DFT results

Compound & Symmetry & System & Theory & Remark & Result & experiment \\
\hline
PdNi3SiGe3 & Pm & - & optB86b-vdW & - & density of states within about 0.2 eV of the Fermi energy 0.313 states/eV per atom & - \\
cobaltous chloride & - & two-dimensional crystal & r2SCAN & - & electron affinity (EA) 5.40 eV & - \\
manganous iodide & - & two-dimensional crystal & PBE & - & valence band maximum below the vacuum level 5.50 eV & - \\
Zr2TiSSe5 & Cm & -1% uniaxial strain along [010] & PBE+D3(BJ) & - & volume per atom 22.5 Å³ per atom & - \\
TiPtGe & F$\bar{4}$3m, #216 & on the lattice of HfPtGe & PBE & - & mean nearest-neighbour distance 2.672 Å; average distance from the Ti site to its 4 nearest neighbors 2.672 Å & - \\
sodium manganese(III) oxide & P$\bar{1}$, #2 & -0.5% uniaxial strain along [001] & r2SCAN & doubtful: it includes the strain energy of another functional's geometry & E$_{strain}$ -0.523 meV/atom & - \\
cadmium metaarsenate & P$\bar{3}$1m, #162 & +1.5% biaxial strain in the (0001) plane & LAK & - & calculated energy band gap 2.79 eV & - \\
B1 muriate of potash & - & at 4 GPa & PBE & - & volume per atom 27.5 Å³ per atom & KCl (Fm-3m) at ambient pressure: volume = 31.08 Å³/atom (298 K, diffraction) \\